With PBE, we obtain for ordered Sn0.2Si0.3Ge0.5 (space group R3m) (-3% strain applied along the [1-100] axis) a cell parameter along the c axis of 51.03 Å, a crystallographic density D_x of 4.613 g/cm3, an average nearest-neighbor distance ⟨d_NN⟩ of 2.469 Å, a shortest center-to-vertex distance in the Ge coordination polyhedron of 2.435 Å, a distance from germanium to the furthest atom in its first coordination sphere of 2.593 Å and an average lateral strain of 0.732 %.
In the lab, unstrained TaTe2 (rhombohedral, R-3m) shows a density of 9.4 g/cm³. With PBE+D3(BJ), we obtain for TaTe2 (space group R-3m) (-1.5% strain applied along the [11-20] axis) a cell parameter along the c axis of 20.62 Å, a crystallographic density D_x of 9.422 g/cm3, an average nearest-neighbor distance ⟨d_NN⟩ of 2.785 Å, a shortest center-to-vertex distance in the Te coordination polyhedron of 2.785 Å, a distance from tellurium to the furthest atom in its first coordination sphere of 2.791 Å and an average lateral strain of 0.298 %.
With PBEsol, we obtain for HfMoN2 (space group P-6m2) (+1.6% biaxial strain parallel to (10-10)) a cell parameter along the c axis of 5.858 Å, a crystallographic density D_x of 11.48 g/cm3, an average nearest-neighbor distance ⟨d_NN⟩ of 2.191 Å, a shortest center-to-vertex distance in the Mo coordination polyhedron of 2.153 Å, a distance from molybdenum to the furthest atom in its first coordination sphere of 2.173 Å and a strain component in the direction normal to (10-10) of -1.044 %.
With PBEsol, we obtain for HgBa2CoO4 (space group P4/mmm) (-0.75% uniaxial strain along [100]) a cell parameter along the c axis of 9.933 Å, a crystallographic density D_x of 7.141 g/cm3, an average nearest-neighbor distance ⟨d_NN⟩ of 2.144 Å, a shortest center-to-vertex distance in the Co coordination polyhedron of 1.862 Å, a distance from cobalt to the furthest atom in its first coordination sphere of 1.880 Å and an average lateral strain of 0.211 %.
Calculations on ordered PbHf0.5Zr0.5O3 (space group P4mm) (+2% biaxial strain parallel to (100)) with PBEsol yield a cell parameter along the c axis of 17.22 Å, a crystallographic density D_x of 8.847 g/cm3, an average nearest-neighbor distance ⟨d_NN⟩ of 2.133 Å, a shortest center-to-vertex distance in the Pb coordination polyhedron of 2.532 Å, a distance from lead to the furthest atom in its first coordination sphere of 2.564 Å and a strain component in the direction normal to (100) of -1.289 %.
Calculations on ScSnInC2 (space group P-4m2) with PBE (remark: doubtful) yield a cell parameter along the c axis of 6.139 Å.
With PBE, we obtain for ordered Ge0.25Si0.75 (space group P-4m2) (+3% biaxial strain parallel to (100)) a cell parameter along the c axis of 5.703 Å, a crystallographic density D_x of 2.920 g/cm3, an average nearest-neighbor distance ⟨d_NN⟩ of 2.419 Å, a shortest center-to-vertex distance in the Ge coordination polyhedron of 2.442 Å, a distance from germanium to the furthest atom in its first coordination sphere of 2.477 Å and a strain component in the direction normal to (100) of -1.170 %.
As measured, unstrained GeBi4Te7 (GeSb4Te7 type, trigonal, P-3m1) has c = 24.11 Å. Calculations on GeBi4Te7 (space group P-3m1) (-0.75% uniaxial strain along [1-100]) with rVV10 (remark: doubtful) yield a cell parameter along the c axis of 24.32 Å.
With LDA, we obtain for ordered BaZr0.5Ti0.5O3 (space group P4/mmm) (-1.2% strain applied along the [100] axis) a cell parameter along the c axis of 4.091 Å, a crystallographic density D_x of 6.378 g/cm3, an average nearest-neighbor distance ⟨d_NN⟩ of 2.153 Å, a shortest center-to-vertex distance in the Ti coordination polyhedron of 1.948 Å, a distance from titanium to the furthest atom in its first coordination sphere of 2.046 Å and an average lateral strain of 0.306 %.
Experimentally, unstrained Rh5B4 (hexagonal, P63/mmc) has a = 3.306, c = 20.394 Å and a density of 9.6 g/cm³ (theoretical density from lattice). Calculations on Rh5B4 (space group P6_3/mmc) (-1.2% biaxial strain parallel to (10-10)) with PBEsol yield a cell parameter along the c axis of 19.85 Å, a crystallographic density D_x of 9.789 g/cm3, an average nearest-neighbor distance ⟨d_NN⟩ of 2.106 Å, a shortest center-to-vertex distance in the Rh coordination polyhedron of 2.059 Å, a distance from rhodium to the furthest atom in its first coordination sphere of 2.308 Å and a strain component in the direction normal to (10-10) of 1.477 %.
Calculations on Al2GaP2As (space group P3m1) (-1.5% biaxial strain in the (10-10) plane) with PBE yield a cell parameter along the c axis of 9.523 Å, a crystallographic density D_x of 3.386 g/cm3, an average nearest-neighbor distance ⟨d_NN⟩ of 2.380 Å, a shortest center-to-vertex distance in the Ga coordination polyhedron of 2.364 Å, a distance from gallium to the furthest atom in its first coordination sphere of 2.440 Å and a strain component in the direction normal to (10-10) of 0.948 %.
With PBE, we obtain for InAlPSb (space group P3m1) (+1% biaxial strain in the (10-10) plane) a cell parameter along the c axis of 7.207 Å, a crystallographic density D_x of 4.320 g/cm3, an average nearest-neighbor distance ⟨d_NN⟩ of 2.590 Å, a shortest center-to-vertex distance in the P coordination polyhedron of 2.527 Å, a distance from phosphorus to the furthest atom in its first coordination sphere of 2.599 Å and a strain component in the direction normal to (10-10) of -0.732 %.
With PBE, we obtain for Nb2O5 (space group C2/m) (remark: doubtful) a cell parameter along the c axis of 5.815 Å.
Calculations on Hf4ZrN5 (space group R-3m) (-0.5% uniaxial strain along [11-20]) with PBEsol yield a cell parameter along the c axis of 39.19 Å, a crystallographic density D_x of 12.75 g/cm3, an average nearest-neighbor distance ⟨d_NN⟩ of 2.239 Å, a shortest center-to-vertex distance in the Hf coordination polyhedron of 2.218 Å, a distance from hafnium to the furthest atom in its first coordination sphere of 2.254 Å and an average lateral strain of 0.154 %.
Measurements on unstrained LiO (P63/mmc) find a = 3.142, c = 7.65 Å (experimental geometry quoted from Föppl). Measurements on unstrained LiO (hexagonal, P63/mmc) find a density of 2.363 g/cm³. With PBE, we obtain for hexagonal LiO (space group P6_3/mmc) (+0.8% strain applied along the [11-20] axis) a cell parameter along the c axis of 7.677 Å, a crystallographic density D_x of 2.285 g/cm3, an average nearest-neighbor distance ⟨d_NN⟩ of 1.806 Å, a shortest center-to-vertex distance in the O coordination polyhedron of 1.549 Å, a distance from oxygen to the furthest atom in its first coordination sphere of 1.549 Å and an average lateral strain of -0.155 %.
Calculations on In2O3 (space group R-3m) with PBEsol (remark: doubtful) yield a cell parameter along the c axis of 10.60 Å.